| Compound | Space group | Case | Theory | Result | measured |
|---|---|---|---|---|---|
| HfNb<sub>2</sub>CN<sub>2</sub> | P3m1, No. 156 | - | PBEsol | density of states N(E) averaged over approximately E<sub>F</sub> ± 0.2 eV 0.414 states/eV per atom | - |
| CsPbClBr<sub>2</sub> | P4/mmm, No. 123 | - | GW (G0W0@LDA) | theoretical energy band gap 2.95 eV | CsPbClBr2 (alloy, Pnma): band gap = 2.59 eV |
| 4H-SiC | P63mc | +3% biaxial strain in the (0001) plane | TASK | harmonic average of the effective mass of holes over crystal directions 0.482 m0 | unstrained SiC (4H, P63mc): hole mass = 1 m_e (300 K) |
| AlInO<sub>3</sub> | R-3c, No. 167 | at the lattice parameters of ScInO<sub>3</sub> | PBE | electron effective mass m* 0.16 m0 | - |